Calculations on a Lu-on-Y substitution (Lu_Y) (11-fold site) in Bi2GaY6 (space group P31m) (1 in 18) with PBEsol yield a D(E) averaged from about 0.4 eV below to about 0.4 eV above EF of 1.371 states/eV per atom.

With M06-SX, we obtain for lonsdaleite silicon a calculated widest gap in the density of states around EF of 0.764 eV and a calculated highest occupied to lowest unoccupied eigenvalue gap of 0.764 eV. In the lab, it shows a band gap of 1.2 eV (4-layer polytype, optical transmission).

Calculations on a neutral Ag-on-Pd antisite defect (Ag_Pd) in AgLa3Pd2 (space group R-3c) (24-atom cell) with r²SCAN yield an average displacement of first-nearest-neighbor atoms away from the defect site of 0.089 angstrom and a maximum change in position of a host atom of 0.124 angstrom.

With TASK, we obtain for Ba2Bi3LiO12Sr2 (space group Fmmm) (remark: doubtful) a reciprocal of the direction-averaged inverse hole effective mass of 1.288 m_e.